{"compound": "half-Heusler TiPtGe", "space_group": "#216", "system": "pressure: 6 GPa", "experiment": "TiPtGe (F-43m) at ambient pressure: a = 5.935 Å (powder, diffraction)", "method": "DFT (r2SCAN)", "cell parameter a [angstrom]": 5.885, "crystallographic density D_x [g/cm3]": 10.29, "average distance from each atom to its closest neighbor [angstrom]": 2.548, "shortest bond length from Ge to its first coordination sphere [angstrom]": 2.548, "d_max from Ge to its first coordination shell [angstrom]": 2.548, "dilatation ΔV/V [%]": -3.251}
{"compound": "orthorhombic YScPdCu", "space_group": "#38", "method": "DFT (PBEsol)", "bulk modulus B [GPa]": 89}
{"compound": "trigonal BaCaAu2Ag2", "space_group": "#164", "system": "pressure: 2 GPa", "method": "hybrid DFT (HSE06)", "atomic volume [Å³ per atom]": 25.4}
{"compound": "rhombohedral Au3In4", "space_group": "#166", "method": "HISS", "density of states within about 0.2 eV of the Fermi energy [states/eV per atom]": 0.296}
{"compound": "cubic Li2IrIn", "space_group": "#216", "experiment": "Li2IrIn (Fm-3m): volume 17.01 Å³/atom (diffraction)", "method": "DFT-LDA", "atomic volume [Å³ per atom]": 14.8}
{"compound": "monoclinic ordered Ba2Zn0.5Cd0.5", "space_group": "#10", "method": "PET-MAD-S 1.6 (machine-learned potential)", "atomic volume [Å³ per atom]": 44.9}
{"compound": "La2FeZnO6", "space_group": "R-3", "system": "at 5 GPa", "method": "DFT (r2SCAN)", "net magnetization [Bohr magnetons per atom]": 0.40}
{"compound": "Ge4RuP4", "space_group": "P1", "method": "DFT (r2SCAN)", "remark": "without LO-TO splitting", "ω_max(Γ) [1/cm]": 419}
{"compound": "rhombohedral Sn2Ge2SSe3", "space_group": "#160", "system": "-1.5% [11-20] uniaxial strain", "method": "DFT (PBEsol)", "remark": "doubtful: it relaxed to a cell whose proportions differ from the given one's by over 8%", "elastic strain energy [meV/atom]": 1.042, "stress along the uniaxial loading direction (positive for tension) [GPa]": -0.967}
{"compound": "tetragonal Ti2Au2Cu2InAl", "space_group": "#115", "method": "DFT (r2SCAN)", "ΔH_f [eV atom⁻¹]": -0.32}
{"compound": "hexagonal KBaSb", "space_group": "#194", "method": "DFT (PBEsol)", "atomic volume [Å³ per atom]": 37.4}
{"compound": "Pd2Cd5Au", "space_group": "Cmmm", "method": "PET-OMat-S (machine-learned potential)", "remark": "doubtful: it relaxed to a cell whose proportions differ from the given one's by over 8%", "atomic volume [Å³ per atom]": 18.8}
{"compound": "rhombohedral Rh4Bi4Se3S", "space_group": "#146", "method": "DFT (PBEsol)", "remark": "without LO-TO splitting", "ω_max(Γ) [1/cm]": 287}
{"compound": "monoclinic Hg2SnTe2Se2", "space_group": "#3", "system": "pressure: 6 GPa", "method": "DFT (PBEsol)", "atomic volume [Å³ per atom]": 27.1}
{"compound": "orthorhombic WTa5C6", "space_group": "#21", "method": "PET-OMat-S (machine-learned potential)", "Hill-averaged shear modulus G_H [GPa]": 50.60, "VRH Young's modulus [GPa]": 141.2, "ν_VRH": 0.395, "isotropic aggregate V_P [km s⁻¹]": 5.030, "transverse sound velocity v_t of the polycrystalline aggregate [km s⁻¹]": 2.095, "θ_D^el [K]": 293.2}
{"compound": "orthorhombic WAl", "space_group": "#51", "method": "hybrid DFT (HSE06)", "density of states within about 0.2 eV of the Fermi energy [states/eV per atom]": 0.405, "avg. Fermi velocity v_F [10⁵ m/s]": 5.770}
{"compound": "tetragonal Mg2Sc2Cu3Zn", "space_group": "#115", "system": "cell parameters taken from Mg2Sc2Au3Zn", "method": "r²SCAN+SOC", "density of states within about 0.2 eV of the Fermi energy [states/eV per atom]": 0.636}
{"compound": "beta-cristobalite SiO2", "space_group": "#122", "system": "+3% equibiaxial strain in (110)", "method": "MACE-MPA-0 (machine-learned potential)", "lowest Γ-point phonon frequency excluding acoustic modes (imaginary reported as negative) [1/cm]": 88.62}
{"compound": "monoclinic Sr2Sc3InO8", "space_group": "#8", "system": "+2.25% equibiaxial strain in (100)", "method": "SevenNet-0 (machine-learned potential)", "elastic strain energy [meV/atom]": 9.012, "mean in-plane stress (negative in compression) [GPa]": 4.780}
{"compound": "cubic W6PtAl", "space_group": "#200", "method": "DFT (PBEsol)", "intrinsic resistivity at 300 K [micro-ohm cm]": 31.4}
{"compound": "tetragonal YZn2Ge", "space_group": "#123", "method": "DFT (PBEsol)", "bulk modulus B [GPa]": 81}
{"compound": "CdBi3N", "space_group": "Pm-3m", "method": "MACE-MPA-0 (machine-learned potential)", "ΔH_f [eV atom⁻¹]": 0.54}
{"compound": "cubic Ca4Ga6O13", "space_group": "#217", "method": "MACE-MPA-0 (machine-learned potential)", "lowest Γ-point phonon frequency excluding acoustic modes (imaginary reported as negative) [1/cm]": 57.88}
{"compound": "tetragonal GaAl2PAs2", "space_group": "#119", "method": "DFT-LDA", "computed minimum vertical band gap [eV]": 1.391}
{"compound": "Na2CsNbO4", "space_group": "I-42m", "system": "-3% biaxial strain in the (001) plane", "method": "r²SCAN+D3(BJ)", "atomic volume [Å³ per atom]": 17.1}
{"compound": "hexagonal Sc3Cu2Zn3", "space_group": "#189", "method": "DFT-LDA", "remark": "doubtful: it includes the strain energy of another functional's geometry", "ΔH_f [eV atom⁻¹]": -0.27}
{"compound": "Ta2GeSi3", "space_group": "P4/nmm", "method": "DFT (r2SCAN)", "crystallographic density D_x [g/cm3]": 9.643, "average distance from each atom to its closest neighbor [angstrom]": 2.695, "cell parameter a [angstrom]": 4.659, "lattice parameter c [angstrom]": 8.233, "average of the 10 shortest interatomic distances from the Ta site [angstrom]": 2.712}
{"compound": "α-SnS", "space_group": "Pnma", "experiment": "band gap 1.1 eV (herzenbergite, indirect)", "method": "WC", "computed band-gap energy [eV]": 0.91}
{"compound": "cubic Nb3CrC4", "space_group": "#221", "system": "-1% equibiaxial strain in (001)", "method": "DFT (r2SCAN)", "lowest Γ-point phonon frequency excluding acoustic modes (imaginary reported as negative) [1/cm]": 190.8}
{"compound": "rhombohedral VSiO2", "space_group": "#166", "method": "DFT (PBEsol)", "atomic volume [Å³ per atom]": 9.5}
{"compound": "orthorhombic MgCdZn2O4", "space_group": "#65", "system": "applied [010]–[001] shear of +0.75%", "method": "SevenNet-0 (machine-learned potential)", "lowest Γ-point phonon frequency excluding acoustic modes (imaginary reported as negative) [1/cm]": -25.23}
{"compound": "BaCuGe3", "space_group": "Fmm2", "method": "PET-MAD-S 1.6 (machine-learned potential)", "atomic volume [Å³ per atom]": 21.1}